First-principles data

formula  space group  system  functional  remark  result  measured
InY3Al2N6  P3m1  -  PET-MAD-S 1.6 (machine-learned potential)  -  bulk modulus B_0 136 GPa  -
A15 Nb3Al  -  -  DFT-PBE  -  average DOS within approximately ±0.2 eV of the Fermi level 1.455 states/eV per atom  -
InSb3Se2Te4  R3m  -  SevenNet-0+D3(BJ) (machine-learned potential)  -  Hill-averaged shear modulus G_H 8.87 GPa; isotropic Young's modulus in the Voigt–Reuss–Hill (VRH) scheme 24.91 GPa; elastic stiffness coefficient c11 58.02 GPa; elastic stiffness coefficient c12 41.78 GPa; elastic stiffness coefficient c13 34.72 GPa; elastic stiffness coefficient c33 51.98 GPa  -
Ga5AlP5As  Cm  +1% (001) biaxial strain  DFT (LDA)  doubtful  effective mass of electrons 0.25 m_e  -
NbRu2IrO8  Cmm2  -  PET-OMat-S (machine-learned potential)  -  minimum optical phonon frequency ω_min at the Γ point (imaginary modes negative) 123.2 1/cm  -
YAlO3  R32  -2% biaxial strain in the (0001) plane  DFT-PBE  -  computed band gap E_g 4.56 eV  -
Ga4SeS3  P3m1  -  PET-OMAD-S+D3(BJ) (machine-learned potential)  -  average volume per atom 20.9 Å^3/atom  -
MoSSe  P-6m2  P = 3 GPa  PET-OMAD-S+D3(BJ) (machine-learned potential)  -  average volume per atom 16.8 Å^3/atom  -
Hg2Zn3S3Se2  R3m  -  DFT (LDA)  -  average volume per atom 22.2 Å^3/atom  -
WSSe  P-3m1  -1.5% uniaxial strain along [11-20]  B3LYP  -  computed minimum vertical band gap 2.866 eV  WSSe (alloy, P63/mmc): optical gap 1.77 eV (1 layer, micro-photoluminescence peak)
LuNbO4  P-4m2  P = 10 GPa  DFT-r2SCAN  -  ΔV/V -4.648 %  -
rutile WO2  P4_2/mnm  -  DFT-PBE  -  average DOS within approximately ±0.2 eV of the Fermi level 0.282 states/eV per atom  -